Formula  Space group  Case  lab value  Theory  Remark  Result
AlB₃N₂P₂  #8  isolated sheet, 2 layers  -  PBE+D3(BJ)  -  mean distance to the nearest neighbour 1.614 Å; height between the outermost atoms 9.471 Å; mean spacing of the layers 6.086 Å
Sc₂BiFeO₆  #146  -  -  PBEsol  -  largest spin moment on one atom 3.932 μB
CuIn2Al3O8  P1  Hg substituting for In (site 2 of 2), 1 in 4  -  r2SCAN  -  density of states within about 0.4 eV of the Fermi level 0.103 states/eV per atom; spin polarisation near the Fermi level -95.87 %; net spin moment of the cell 1.014 μB; largest spin moment on one atom 0.396 μB
TiZrCN  #99  -  TiZrCN (alloy, Fm-3m): Poisson's ratio 0.21 (sound velocity)  SevenNet-0 (machine-learned potential)  -  elastic constant C44 105.0 GPa; Poisson's ratio (Hill average) 0.271
4H-ZnS  #186  substitutional Ga on the Zn site (Ga_Zn) (site 1 of 2), 1 in 16  -  HSE06  doubtful  net spin moment of the cell 0.499 μB; largest spin moment on one atom 0.173 μB
Cs₂O  #225  -  Cs2O (R-3m): volume 33.10 Å³/atom (diffraction)  PBEsol  -  volume 30 Å³/atom
E-phase TiNiSi  -  substitutional Ge on the Si site (Ge_Si), 1 in 8  -  PBEsol  -  substitution energy 0.5 eV
SnPb3O4  -  sheet  -  PBE  doubtful  electron affinity 2.6 eV
SnSi₅C₆  #156  substitutional P on the Si site (P_Si) (site 1 of 5), 1 in 15  -  MACE-MPA-0 (machine-learned potential)  -  substitution energy 1.3 eV
corundum V2O3  R-3c  (0001) surface, 7.1 Å film  -  SevenNet-l3i5 (machine-learned potential)  -  surface energy 1.3 J/m2
CsScF₄  #119  -  -  PBEsol  -  lattice constant a 8.109 Å; lattice constant c 3.700 Å; density 3.465 g/cm³; mean distance to the nearest neighbour 2.096 Å; shortest distance between two atoms 1.914 Å
CoCu  R-3m  neutral Co vacancy, 32-atom cell, Co-rich  -  PBEsol  -  formation energy 1.4 eV